Computed values

orthorhombic titanium orthosilicate (TiSiO₄) (Cmmm, orthorhombic) was studied in GGA-PBE, where its hole effective mass mh* harmonically averaged over directions equals 1.898 mₑ.
CuPt-ordered InGaP2 (R3m) was studied in MACE-MPA-0 (machine-learned potential), where its atomic volume equals 23.9 A^3/atom.
HfNbVTiSi8 (Cm) (1 + 1 superlattice) was studied in r²SCAN, where its electronic DOS in a window of about ±0.4 eV centered on the Fermi energy equals 0.414 states/eV per atom.
Within rev-vdW-DF2, a two-dimensional crystal of ordered In₀.₅Ga₀.₅S (bilayer, parallel stacking, S over S) (remark: doubtful) is found to have an ionisation energy of 6.61 eV.
A two-dimensional crystal of ordered GaSe₀.₅S₀.₅ (two monolayers stacked with a 180° twist, sulfur over hollow sites) was studied in DFT-LDA (remark: doubtful), where its electron affinity equals 3.92 eV.
Within PW91, orthorhombic TaHfZr₂Ge₄ (Pmmm, orthorhombic) (m/n superlattice, m = 1, n = 1) is found to have an electronic DOS in a window of about ±0.4 eV centered on the Fermi energy of 0.462 states/eV per atom.
orthorhombic Pd₃Au₂ (Immm, orthorhombic) was studied in GGA-PBE (remark: doubtful), where its electronic DOS in a window of about ±0.4 eV centered on the Fermi energy equals 0.911 states/eV per atom.
tetragonal ordered Al₀.₅Ga₀.₅P (P-4m2, tetragonal) (m/n superlattice, m = 3, n = 3) was studied in GGA-PBE, where its GH equals 49.26 GPa, its isotropic Young's modulus in the Voigt–Reuss–Hill (VRH) scheme equals 122.5 GPa, its ν_VRH equals 0.244, its Vickers hardness (empirical model) equals 7.438 GPa, its longitudinal sound speed in the polycrystalline material equals 6.785 km s⁻¹ and its shear sound speed (polycrystalline) equals 3.949 km s⁻¹.
tetragonal AlPt₄La₂GeSi₂ (P4mm, tetragonal) (m/n superlattice, m = 1, n = 1) was studied in MS2, where its electronic DOS in a window of about ±0.4 eV centered on the Fermi energy equals 0.511 states/eV per atom.
Within PBE+D3(BJ), a two-dimensional crystal of MoSeTe (parallel bilayer, Se-on-Te stacking) is found to have a bilayer E_bind per unit area of 0.361 J m⁻².
Within HSEsol, a sheet of MoSTe (two layers, parallel, S over a hollow) (remark: doubtful) is found to have an electron affinity of 3.27 eV.
A two-dimensional crystal of Y₂Te₂Se was studied in PBE+D3(BJ), where its calculated band-gap energy equals 0.81 eV.
Within HSE03, a two-dimensional crystal of copper monoiodide (CuI) (double layer, interlayer rotation 180°, I–I eclipsed across the interface) is found to have an ionisation energy of 5.40 eV.
A two-dimensional crystal of tungsten(IV) sulfide (WS₂) was studied in rev-vdW-DF2, where its ionisation energy equals 5.85 eV.
Within r²SCAN, CsCl-type rubidium bromide is found to have an electron band mass of 0.33 mₑ.
orthorhombic ordered PtGe₀.₅Si₀.₅ (Pmc2₁, orthorhombic) was studied in MACE-MPA-0 (machine-learned potential), where its compression modulus equals 166 GPa.
A sheet of InGaSeTe (two layers, turned 180°, Te over In) was studied in PBE+D3(BJ) (remark: doubtful), where its electron affinity equals 4.58 eV.
trigonal AuAgSrEuAs₂ (P3m1, trigonal) (m/n superlattice, m = 1, n = 1) was studied in rSCAN, where its electronic DOS in a window of about ±0.4 eV centered on the Fermi energy equals 0.573 states/eV per atom, its degree of spin polarisation around EF equals 75.79 % and its maximum spin magnetic moment on a single atom equals 6.521 μB.
Within PET-OMAD-S (machine-learned potential), monoclinic ordered SnPbSSe₀.₅Te₀.₅ (Pm, monoclinic) (m/n superlattice, m = 2, n = 2) is found to have a GH of 16.02 GPa, an isotropic Young's modulus in the Voigt–Reuss–Hill (VRH) scheme of 41.99 GPa and a highest zone-center phonon frequency of the computed cell of 209.7 cm-1.
Cs2SnBr3Cl3 (R-3m) (2 + 2 superlattice) was studied in GGA-PBEsol (remark: doubtful), where its hole effective mass mh* harmonically averaged over directions equals 1.365 mₑ.
A two-dimensional crystal of iron dibromide (FeBr₂) (double layer, interlayer rotation 180°, Br over a subsurface Br site) was studied in DFT-LDA, where its calculated band-gap energy equals 0.00 eV.
alpha-ThSi2-type lanthanum disilicide (I4₁/amd, tetragonal) was studied in r²SCAN, where its electronic DOS in a window of about ±0.4 eV centered on the Fermi energy equals 0.427 states/eV per atom.
A two-dimensional crystal of WSeTe (bilayer, 180° twist, Te on top of Se) was studied in DFT-LDA (remark: doubtful), where its electron affinity equals 4.41 eV.
Within r²SCAN, rock-salt ScN (Fm-3m) is found to have an atomic volume of 11.4 A^3/atom. Experiment gives it a volume of 10.94 Å³/atom (diffraction).
Within PET-OMat-S (machine-learned potential), NiRuSi4 (P4/mmm) (1 + 1 superlattice) is found to have a GH of 45.38 GPa and an isotropic Young's modulus in the Voigt–Reuss–Hill (VRH) scheme of 123.8 GPa.
Within rev-vdW-DF2, a sheet of GeBi2Te4 (two layers, parallel, Te over a deeper Te) is found to have a calculated band-gap energy of 0.00 eV.
orthorhombic ordered TiSi₀.₇₅Ge₀.₂₅ (Pmmm, orthorhombic) was studied in MS2 (remark: doubtful: it includes the strain energy of another functional's geometry), where its heat of formation equals -0.47 eV per atom.
trigonal copper indium oxide (CuInO₂) (P3m1, trigonal) was studied in PBE+D3(BJ) (remark: doubtful: it includes the strain energy of another functional's geometry), where its heat of formation equals -0.86 eV per atom.
Within GGA-PBEsol, trigonal ordered PdNiSe₀.₅S₀.₅Te (P3m1, trigonal) (m/n superlattice, m = 2, n = 2) is found to have a calculated band-gap energy of 0.00 eV.
Within GGA-PBEsol, hexagonal ScLiSeS (P-6m2, hexagonal) (m/n superlattice, m = 3, n = 3) is found to have a calculated band-gap energy of 0.77 eV.
Within DFT-LDA, a two-dimensional crystal of WSTe (bilayer, 180° twist, S on top of W) is found to have a bilayer E_bind per unit area of 0.237 J m⁻².
Within BLYP, tetragonal AlMnSi (P4/nmm, tetragonal) (remark: doubtful: it includes the strain energy of another functional's geometry) is found to have a heat of formation of -0.20 eV per atom.